Calculated properties

Q: What does DFT-r2SCAN give for PbLi2Na (Fm-3m, #225)?
A: The volume is 21.3 Å³/atom.

Q: What does DFT-PBE give for FeCuRb2O4 (I-4, #82)?
A: The volume is 16.9 Å³/atom.

Task: estimate the DFT-r2SCAN result for Mg3Ru (Pm-3m).
Answer: volume 17.7 Å³/atom

When Li2GeF6 (P321) is measured, the volume is 10.48 Å³/atom (diffraction).
Q: What does r2SCAN+rVV10 give for Li2GeF6 (P-31m)?
A: The volume is 11.0 Å³/atom.